Calculated properties

According to SevenNet-0 (machine-learned potential), Pd3Sn4 [R-3m] has a VRH shear modulus G of 12.43 GPa, a Young's modulus (Voigt–Reuss–Hill average) of 35.53 GPa, an elastic stiffness coefficient c$_{11}$ of 93.09 GPa, an elastic stiffness coefficient c$_{12}$ of 75.53 GPa, an elastic stiffness coefficient c$_{13}$ of 77.92 GPa and an elastic stiffness coefficient c$_{33}$ of 111.3 GPa.

At the HSE06+D3(BJ) level, neutral V$_{\mathrm{Zr}}$ (site 3 of 3) in HfZr$_{3}$S$_{4}$Se$_{4}$ [P1, No. 1] (24-atom cell) shows a calculated max. energy gap near E$_{F}$ of 1.434 eV and a calculated energy separation between the highest filled and lowest empty states of 1.434 eV.

According to OFR2, BeGeN$_{2}$ [I$\bar{4}$2d, No. 122] has a calculated E$_{gap}$ of 3.3 eV. Experiment gives BeGeN2 (Pmc21) a band gap of 4.9 eV (powder, diffuse reflectance).

At the GGA-PBEsol level, GaSb [R-3m] shows a calculated energy separation between the highest filled and lowest empty states of 0.000 eV.

At the HSE level, the (110) face of MgCdSSe [P4/mmm, No. 123] (8.2 Å film) shows a mean NN distance of 2.638 Å, a slab thickness d between the centres of the outermost atoms of 5.884 Å and a shortest interatomic distance of 2.471 Å.

At the DFT-LDA level, an ultrathin sheet of Bi$_{3}$Sb$_{3}$S$_{2}$Te$_{7}$ [P1, No. 1] (1 layer) (remark: doubtful) shows an ionisation energy of 5.4 eV.

At the DFT-LDA level, an isolated sheet of MnC2O6 [R-3] (4 layers) shows an electron affinity of 6.6 eV.

According to r²SCAN+SOC, Pb$_{7}$Se$_{6}$Te [C2/m, No. 12] (remark: doubtful: the gap is so narrow that the bands may be crossed or inverted) has a calculated direct gap E$_{g}$,dir of 0.083 eV.

According to HSE, a neutral As-on-Ga antisite (next to 4 P) in Ga6P4SbAs [C222] (48-atom cell) has a calculated max. energy gap near E$_{F}$ of 0.790 eV and a calculated energy separation between the highest filled and lowest empty states of 0.790 eV.

According to AM05, neutral V$_{\mathrm{Al}}$ (next to 3 As and 1 Sb) in In$_{5}$Al$_{2}$As$_{4}$Sb$_{3}$ [Cm, No. 8] (28-atom cell, from the pure elements) (remark: doubtful: it includes the strain energy of another functional's geometry) has a defect formation energy of 2.7 eV.

According to rVV10, a sheet of Mo3Re2S7Te3 [Cm] (1 layer) has a formation energy of -0.4 eV per atom.

At the r²SCAN+rVV10 level, the (001) face of GeO$_{2}$ [C2/m, No. 12] (6.0 Å film) shows a specific surface energy of 0.9 J m-2.

At the HISS level, the (010) surface of K2Sn3Te5 [C2/m] (9.0 Å film) (remark: doubtful: it includes the strain energy of another functional's geometry) shows a specific surface energy of 0.2 J m-2.

At the rev-vdW-DF2 level, TaPd intermetallic [P4/nmm, No. 129] shows a density of states within about 0.4 eV of the Fermi energy of 0.630 states/eV per atom.

According to vdW-DF2, Zr$_{3}$Sb$_{4}$ (zirconium antimonide) [I4/mmm, No. 139] has a formation energy of -0.3 eV per atom.

At the r²SCAN level, Zr2Fe2Cu [C2/c] shows a density of states within about 0.4 eV of the Fermi energy of 1.020 states/eV per atom.

According to optB88-vdW, the (11$\bar{2}$0) face of CaLa$_{2}$Ir intermetallic [R$\bar{3}$m, No. 166] (4.1 Å film) has a density of states within about 0.2 eV of the Fermi energy of 1.171 states/eV per atom.

At the optB86b-vdW level, a thin film exposing the (110) face of ScPt$_{2}$In intermetallic (about 7 Å thick, with Sn for the outermost In) (remark: doubtful) shows a density of states within about 0.2 eV of the Fermi energy of 0.469 states/eV per atom.

According to DFT-LDA, neutral V$_{\mathrm{H}}$ (site 2 of 2) in Li$_{3}$RhH$_{4}$ (lithium rhodium hydride) [Cmcm, No. 63] (48-atom cell, from the pure elements) (remark: doubtful: it includes the strain energy of another functional's geometry) has a defect formation energy of 1.8 eV.

According to rev-vdW-DF2, N substituting for C in Hf4AuC2S [P-6m2] (1 in 8) has a density of states within about 0.4 eV of the Fermi energy of 0.424 states/eV per atom.

According to HISS, Ga$_{\mathrm{Sn}}$ (5-fold site) in Sr$_{2}$Rh$_{4}$Sn$_{3}$Sb (strontium rhodium tin antimonide) [C222, No. 21] (1 in 9) has a density of states within about 0.4 eV of the Fermi energy of 0.354 states/eV per atom.

At the r²SCAN level, the (110) face of Hf$_{3}$TaNi$_{2}$ intermetallic [Fmm2, No. 42] (4.4 Å film) shows a work function φ of 3.9 eV.

According to GGA-PBEsol, neutral V$_{\mathrm{Au}}$ in SrAuZn$_{3}$ intermetallic [I4mm, No. 107] (25-atom cell) has a density of states within about 0.4 eV of the Fermi energy of 0.492 states/eV per atom.

According to GGA-PBEsol, Ti$_{3}$Pt$_{2}$NiGe$_{3}$ (titanium platinum nickel germanide) [P3m1, No. 156] has a formation energy of -0.8 eV per atom.